Computed values

SrS3 (strontium trisulfide) [Aea2]
functional: LAK
volume: 25.8 Å³/atom

ordered Hf0.5Zr2.5AlN [Amm2]
functional: MS-PBEl
volume: 17.4 Å³/atom

MoOI4 [I4/m]
functional: r²SCAN+rVV10
volume: 30.5 Å³/atom

Si4As3NO2 [P1]
functional: PBEsol
volume: 17.8 Å³/atom

Ti4TaRu5 [P4/mmm]
functional: PBEsol
volume: 14.4 Å³/atom

Y3PSe2 [P-3m1]
functional: r2SCAN
volume: 23.6 Å³/atom

CeSnS4 [P4/mmm]
functional: PBEsol
volume: 22.3 Å³/atom

Nb4RuRhAl6 [P-3m1]
functional: r2SCAN
volume: 15.4 Å³/atom

HfAuCuZn [F-43m]
functional: PET-OMat-S (machine-learned potential)
volume: 16.4 Å³/atom

Zr4TiPt [Amm2]
functional: r2SCAN
volume: 20.4 Å³/atom

CdBr2 [P63mc]
functional: rVV10
volume: 29.4 Å³/atom

ordered Au4AgIn0.5Ga0.5 [C2/m]
functional: PBEsol
volume: 17.1 Å³/atom

YWN3 [Pmc2_1]
functional: HSE06
volume: 12.8 Å³/atom

Ba4Zn6TlGaSn8 [I-42m]
functional: r²SCAN+SOC
volume: 26.5 Å³/atom

Ga2BN2As [Imm2]
functional: PBEsol
volume: 12.1 Å³/atom

PtPd6Au2 [C2/m]
functional: PBEsol
volume: 15.1 Å³/atom

KHS (potassium hydrogen sulfide) [Pmc2_1]
functional: PBEsol
volume: 30.6 Å³/atom

YScNb3C4 [Cm]
functional: r2SCAN
volume: 13.6 Å³/atom

Sr2CoCuP2 [P-6m2]
functional: PBEsol
volume: 19.5 Å³/atom

W3Sn [Pm-3n]
functional: r²SCAN-L
volume: 16.9 Å³/atom

AlVO4 (aluminium vanadate) [Fd-3m]
functional: AM05
volume: 11.0 Å³/atom

UFeSi [Pnma]
functional: MACE-MPA-0 (machine-learned potential)
volume: 15.3 Å³/atom
measured: volume 16.23 Å³/atom (diffraction)

Ti2Ni3Si4 [Cmce]
functional: PBEsol
volume: 12.3 Å³/atom

Sr2RuH6 [Fm-3m]
functional: r2SCAN
volume: 12.2 Å³/atom
measured: volume 12.19 Å³/atom (diffraction)

Pd5Ag [Cmmm]
functional: PBEsol
volume: 14.9 Å³/atom

Hf2TaSe3Te3 [P1]
functional: r²SCAN+D3(BJ)
volume: 27.0 Å³/atom

Cu2ZnSnSe4 (CZTSe) [C2]
functional: PBEsol+D3(BJ)
volume: 22.6 Å³/atom
measured: Cu2ZnSnSe4 (I-42m): volume 22.93 Å³/atom (diffraction)

Y2Ni4GaGe3 [P-4m2]
functional: r2SCAN
volume: 15.8 Å³/atom

PdCrO4 [Cmmm]
functional: PBEsol
volume: 9.9 Å³/atom

Sr4Zn [I4/m]
functional: PET-MAD-S 1.6 (machine-learned potential)
volume: 44.9 Å³/atom

ordered Hf0.5Ti1.5Ge [Fmm2]
functional: r2SCAN
volume: 17.0 Å³/atom

Ba2LiAg3InGe3 [P-4m2]
functional: r2SCAN
volume: 23.8 Å³/atom